caesium silver antimony chloride double perovskite was studied in r2SCAN+D4, where its volume equals 30.3 Å³/atom. Measurements on Cs2AgSbCl6 (Fm-3m) find a volume of 30.32 Å³/atom (213 K, diffraction). tetragonal strontium dicarbide was studied in HSE06, where its volume equals 19.1 Å³/atom. In the lab, SrC2 (I4/mmm) shows a volume of 19.09 Å³/atom (diffraction). Within vdW-DF-cx, Ba6SbB3S12 [P21/c] is found to have a volume of 24.7 Å³/atom. Experimentally, Ba6SbB3S12 (P21/c) has a volume of 25.59 Å³/atom (293 K, diffraction). zinc blende boron monophosphide was studied in HSEsol, where its volume equals 11.4 Å³/atom. Experimentally, it has a volume of 11.68 Å³/atom (diffraction).